Calculated properties

* NaZnGe (P6$_{3}$/mmc, no. 194): DFT-r2SCAN volume 19 Å³/atom
* Cs2PoSe2 (Immm): DFT-r2SCAN volume 39 Å³/atom
* Y$_{2}$ScSi$_{2}$ (P4/mbm, no. 127): r²SCAN+rVV10 volume 22 Å³/atom
* rhombohedral bismuth ferrite: r²SCAN+U volume 13 Å³/atom [experimental value: volume = 12.36 Å³/atom (296 K, diffraction)]
* Li$_{2}$NiF$_{6}$ (P$\bar{3}$1m, no. 162): r²SCAN+U volume 9 Å³/atom
* Rb$_{2}$InBrCl$_{2}$ (I4/mmm, no. 139): optB86b-vdW volume 35 Å³/atom
* Rb2ZrF6 (P-3m1): DFT-r2SCAN volume 17 Å³/atom [experimental value: volume = 17.60 Å³/atom (diffraction)]
* Mg$_{6}$CuHg$_{4}$ (Ibam, no. 72): DFT-r2SCAN volume 21 Å³/atom
* BaBi$_{2}$Sb (P4/mmm, no. 123): r²SCAN+rVV10 volume 32 Å³/atom
* Li$_{2}$TiCl$_{6}$ (C2/m, no. 12): r²SCAN+rVV10 volume 21 Å³/atom
* AgSbP$_{2}$S$_{6}$ (R$\bar{3}$, no. 148): DFT-r2SCAN volume 24 Å³/atom
* K2ZnCl4 (Pnma): r²SCAN+rVV10 volume 27 Å³/atom [experimental value: volume = 27.97 Å³/atom (diffraction)]
* La2ZnGe6 (Amm2): DFT-r2SCAN volume 22 Å³/atom
* BaY2Si3O10 (P4/mmm): DFT-r2SCAN volume 11 Å³/atom [experimental value: BaY2Si3O10 (P21/m): volume = 13.51 Å³/atom (293 K, diffraction)]
* Ti$_{5}$Ru$_{7}$Sb$_{3}$ (R3m, no. 160): DFT-r2SCAN volume 16 Å³/atom
* InGaAl3As5 (P1): r²SCAN+rVV10 volume 24 Å³/atom
* Li$_{4}$CuAs$_{2}$ (R3m, no. 160): DFT-r2SCAN volume 15 Å³/atom
* TlAsS$_{2}$ (R$\bar{3}$, no. 148): r²SCAN+rVV10 volume 27 Å³/atom [experimental value: TlAsS2 (P21/c): volume = 25.73 Å³/atom (diffraction)]
* ordered PbBr$_{0.5}$Cl$_{1.5}$ (Pmn2$_{1}$, no. 31): r²SCAN+rVV10 volume 27 Å³/atom
* CaY3Au4 (Im-3m): DFT-PBE volume 23 Å³/atom
* Ti$_{3}$Tc$_{3}$BP$_{2}$ (P$\bar{6}$2m, no. 189): DFT-r2SCAN volume 13 Å³/atom
* Sc$_{2}$AlO$_{3}$(BO$_{3}$) (C2/m, no. 12): DFT-r2SCAN volume 11 Å³/atom
* AgHg2GaTe4 (Pmn21): HSE06+D3 volume 31 Å³/atom
* calcium oxide: DFT-r2SCAN volume 14 Å³/atom [experimental value: volume = 13.94 Å³/atom (298 K, diffraction)]